Formula	Space group	Case	Method	Remark	Result	measured
wurtzite Ga0.75Sc0.25N with 12.5% B on the cation sublattice	-	zero stress, one Ga30Sc12B6N48 special quasirandom structure (SQS)	r2SCAN	not checked against measurements	a 3.239 Å; lattice parameter c 5.030 Å	-
polar orthorhombic (Pca21) Hf0.5Zr0.5O2 with Ca on 9.38% of the cation sites and compensating vacancies on 4.69% of the O sites	-	zero stress, one Zr15Hf14Ca3O61 special quasirandom structure (SQS)	r2SCAN+rVV10	not checked against measurements; a more distorted form of the stress-free polar phase is lower	a 5.242 Å; cell parameter b 5.067 Å; lattice parameter c 5.134 Å	-
Gd-doped rocksalt Al0.83Sc0.17N with 12.5% of the cation sites substituted	-	zero stress, one Al34Sc8Gd6N48 special quasirandom structure (SQS)	r2SCAN+rVV10	not checked against measurements	a 4.297 Å	-
layered hexagonal GaN alloyed with Zn and Zr (12.5% and 12.5% of the cation sublattice, respectively), flat layers imposed	-	zero stress, one Ga36Zn6Zr6N48 special quasirandom structure (SQS)	PBEsol	not checked against measurements	a 3.371 Å; lattice parameter c 4.728 Å	-
ZrP	Fm-3m	-	r2SCAN	-	lattice constant a 5.2914 Å	a = 5.27 Å (NaCl type)
hexagonal CaZn5	P6/mmm	-	r2SCAN	-	lattice constant a 5.3158 Å; c 4.1746 Å	a = 5.371 Å (D2d)
cubic SrTl	Pm-3m	-	RPBE	-	lattice constant a 4.191 Å	a = 4.024 Å (diffraction)
cubic Ag2ScAl	Fm-3m	-	PBEsol	-	lattice constant a 6.5106 Å	a = 6.564 Å